First-principles data

r2SCAN+D3(BJ) run on W3Ta2S8Se2 (space group #8), sheet, 1L finished: electron affinity χ = 5.55 eV
DFT (LDA) run on Au2YMg (space group #194), (10-10)-oriented surface, slab thickness = 8.0 Å (remark: doubtful: it includes the strain energy of another functional's geometry) finished: surface energy γ = 1.89 J/m^2
DFT-PBEsol run on Al10CuPtW4 (space group #69) finished: DOS near E_F (about ±0.4 eV) = 0.353 states/eV per atom
DFT-PBEsol run on RuTiO3 (space group #11), (010)-oriented surface, slab thickness = 11.0 Å finished: electron affinity χ = 4.11 eV
DFT (LDA) run on Mg4IrCu2 (space group R-3m), (0001) surface, 7.0 Å film (remark: doubtful: it includes the strain energy of another functional's geometry) finished: surface energy γ = 0.97 J/m^2
DFT-r2SCAN run on A-site-ordered perovskite Cu3Fe4LaO12, neutral Cu on the Fe site (CuFe), supercell of 40 atoms (remark: doubtful: the run may have ended in a false, metastable or unconverged electronic or spin state) finished: spin polarisation in the vicinity of the Fermi level = -6.81 %, total spin moment m_s of the cell = 20.57 μ_B
M08-HX run on RbCu2VS4 (space group Ama2), O substituting for S (next to 2 Cu and 1 V), 1 in 16 finished: calculated largest gap near E_F = 4.818 eV, calculated highest occupied to lowest unoccupied eigenvalue gap = 4.818 eV [experiment: undoped RbCu2VS4 (Ama2): band gap 1.45 eV (optical measurement)]
DFT-PBEsol run on Ir5La2B4 (space group #69), neutral Ir vacancy defect (VIr) (site 1 of 3), supercell of 33 atoms finished: DOS near E_F (about ±0.4 eV) = 0.270 states/eV per atom
HISS run on KIrF6 (space group R-3m), (11-20) surface, 7.6 Å film finished: total magnetic moment per atom = 0.25 μB/atom
DFT-PBEsol run on lithium niobite (space group #194), Na-on-Li substitution (NaLi), 25% Na doping finished: calculated largest gap near E_F = 2.179 eV, calculated highest occupied to lowest unoccupied eigenvalue gap = 1.613 eV
BLYP run on NbTiHfN3 (space group #156), (11-20)-oriented surface, slab thickness = 6.2 Å (remark: doubtful: it includes the strain energy of another functional's geometry) finished: surface energy γ = 2.05 J/m^2
HISS run on Cu2LaP2 (space group #164), (10-11)-oriented surface, slab thickness = 12.1 Å finished: calculated bandgap = 0.00 eV
DFT-PBEsol run on RbGaBiH (space group P3m1), neutral H vacancy, 36-atom cell (remark: doubtful) finished: total spin moment m_s of the cell = 0.500 μ_B, maximum local spin moment = 0.095 μ_B
rVV10 run on Zr3Hf2S7Se3 (space group #8), sheet, layer count 2 finished: harmonic mean of the directional hole effective masses = 0.230 m0
PET-OMat-S+D3(BJ) (machine-learned potential) run on Rb2AgRhCl6 (space group P-3m1) finished: Hill-averaged shear modulus G_H = 3.83 GPa, VRH Young's modulus = 10.51 GPa, elastic stiffness constant C11 = 32.18 GPa, elastic stiffness constant C12 = 10.31 GPa, elastic stiffness constant C13 = 4.53 GPa, elastic stiffness constant C33 = 22.08 GPa
DFT-PBEsol run on CdPd, (110) film, t ≈ 11 Å, outermost Cd atoms replaced with Hg finished: ⟨d_NN⟩ = 2.773 Å, thickness between the outermost atoms = 8.816 Å, nearest-neighbor distance between a substituted site and the rest of the film = 2.824 Å